Crystal, Symmetry, Case, Theory, Volume [Å3/atom], observed
Al2 Ta1, "Fm-3m, no. 225", -, SevenNet-l3i5 (machine-learned potential), 20.6, -
Al1 In3 P4, "R3m, no. 160", -, DFT (PBEsol), 24.1, -
Ga6 In1 Sb7, "R3m, no. 160", uniaxial [11-20] strain of -2%, PET-OMAD-S (machine-learned potential), 29.1, -
VMoC, P3m1, -0.5% biaxial strain in the (11-20) plane, rev-vdW-DF2, 11.6, -
MgPb5Se3Te3, P3m1, -, PET-OMat-S (machine-learned potential), 40.3, -
rutile TiO2, P42/mnm, +3% biaxial strain in the (001) plane, GFN1-xTB (tight binding), 9.7, unstrained TiO2 (P42/mnm): volume = 10.38 Å³/atom (diffraction)
Al2 S1 Se1, "P-6m2, no. 187", -, PBE+D3, 23.3, -
B1 Ba3, "P6_3/mcm, no. 193", -, PBE+D3(BJ), 46.5, -
Ge1 Si2, "Cm, no. 8", -, DFT (PBEsol), 20.8, -
Ca1 F4 Pb1, "P4/nmm, no. 129", -, PBE+D3(BJ), 15.9, -
Fe3 O6 S1, "R3, no. 146", -, SevenNet-0 (machine-learned potential), 13.1, -
Sr3HfTi2O9, P4/mmm, -2.4% uniaxial strain along [001], DFT (PBEsol), 12.3, -